Computed values

r2SCAN0 run on KAg2PS4 [I-42m] finished: cell length a = 6.638 Å, length of lattice vector c = 8.245 Å; vs measured: a = 6.647, c = 8.169 Å (diffraction)
revTPSS run on lanthanum orthovanadate [P21/c, #14] (remark: without LO-TO splitting) finished: highest Γ-point phonon frequency = 874 1/cm; vs measured: highest zone-centre phonon 882 cm⁻¹ (single crystal, polarized Raman)
PBEsol, Reuss's bound at 300 K, on the crystal relaxed again in that run on jacobsite (Mn ferrite) finished: incompressibility = 161 GPa; vs measured: bulk modulus 185 GPa (spinel)
SCAN run on rock salt sodium iodide finished: longitudinal velocity of sound = 2.84 km s⁻¹, shear sound velocity = 1.63 km s⁻¹, Debye temperature (ΘD) = 166 K; vs measured: longitudinal speed of sound 2.731 km/s (NaCl structure, polycrystal, derived from elastic constants and density, VRH average), transverse speed of sound 1.518 km/s (NaCl structure, polycrystal, derived from elastic constants and density, VRH average), Debye temperature 164 K (calorimetric, near 0 K, from T^3 law)